| Crystal | Space group | Case | lab value | Theory | Remark | E_vac − E_F [eV] |
|---|---|---|---|---|---|---|
| Ti₂GaSeS₂(100) slab | C2 | 10.6 Å film | - | PBE | - | 3.86 |
| silicon ditelluride (SiTe₂) | - | In_Si in a sheet, 25% In | - | LDA | doubtful | 5.03 |
| Si₃C(112̄0) slab | R3m | 6.6 Å film | - | PBEsol | - | 4.81 |
| Mo₃InSe₃(0001) slab | P6₃/m | 4.5 Å film | - | PBEsol | - | 4.63 |
| RuCoGeSi(100) slab | P2₁ | 4.6 Å film | - | r²SCAN | doubtful | 4.52 |
| CoNiSi₂(100) slab | Pmn2₁ | 9.5 Å film | - | PBE | - | 4.69 |
| CuSnO₂ | P4mm | 2D form, 4 layers | - | rev-vdW-DF2 | doubtful | 5.27 |
| hcp Zn | P63/mmc | (0001) surface, 12.4 Å film | work function 4.4 eV (single crystal, (0001) face, photoemission) | MS2 | - | 4.15 |